Formula	Space group	Functional	Result	measured
KNaLaNbO5	P4/nmm	DFT-HSE06	high-frequency dielectric constant 3.22; frequency of the lowest Γ-point optical mode 64 cm⁻¹; frequency of the highest optical mode at the Γ point (LO–TO splitting included) 865 cm⁻¹	-
InAl2P3 (indium aluminum phosphide)	Imm2	r2SCANh	high-frequency dielectric constant 7.68; frequency of the lowest Γ-point optical mode 98 cm⁻¹; frequency of the highest optical mode at the Γ point (LO–TO splitting included) 486 cm⁻¹	-
Cs2Th2S5 (cesium thorium sulfide)	Cmce	DFT-r2SCAN	high-frequency dielectric constant 5.39	-
Ruddlesden–Popper Sr3Ti2O7	I4/mmm	DFT-r2SCAN	high-frequency dielectric constant 4.90; frequency of the lowest Γ-point optical mode 85 cm⁻¹; frequency of the highest optical mode at the Γ point (LO–TO splitting included) 743 cm⁻¹	electronic permittivity = 4.7 (powder, infrared reflectivity fit)
natisite-type Li2VSiO5	-	HSE06, on the structure from r2SCAN+U	high-frequency dielectric constant 3.19	-
As1 Cd1 In3 Te4	P1	DFT-r2SCAN	high-frequency dielectric constant 9.26	-
O6 Sc2 Te1	P321	DFT-r2SCAN	high-frequency dielectric constant 4.06; frequency of the lowest Γ-point optical mode 116 cm⁻¹; frequency of the highest optical mode at the Γ point (LO–TO splitting included) 795 cm⁻¹; mean wavenumber of the polar vibrational modes 285 cm⁻¹; lowest principal static relative permittivity 14.3	-
BaPr3Ni2O8 (barium praseodymium nickel oxide)	Amm2	PBEsol+U, on the structure from r2SCAN+U	high-frequency dielectric constant 10.30	-